luzonite-type In0.25Ga0.75P was studied in GFN1-xTB (tight binding), where its volume equals 23 Å³/atom.
Within DFT-PBEsol, CrVO4-type FeVO4 is found to have a largest spin moment on one atom of 3.844 μB. In the lab, FeVO4 (P-1) shows an ordered moment of 4.51 μB (for Fe, the largest of three sites, along the ellipse's major axis, at 2 K, by neutron diffraction).
A 2D sheet of CrI3 was studied in HSEsol, where its magnetic moment equals 0.8 μB/atom.
Within DFT-r2SCAN, ferroelectric CsH2PO4 (-1.6% biaxial strain parallel to (001)) (remark: without LO-TO splitting) is found to have a highest zone-center phonon of 2854 cm-1. In experiments on unstrained CsH2PO4 (P21), the highest zone-centre phonon is 2680 cm⁻¹ (80 K, Raman).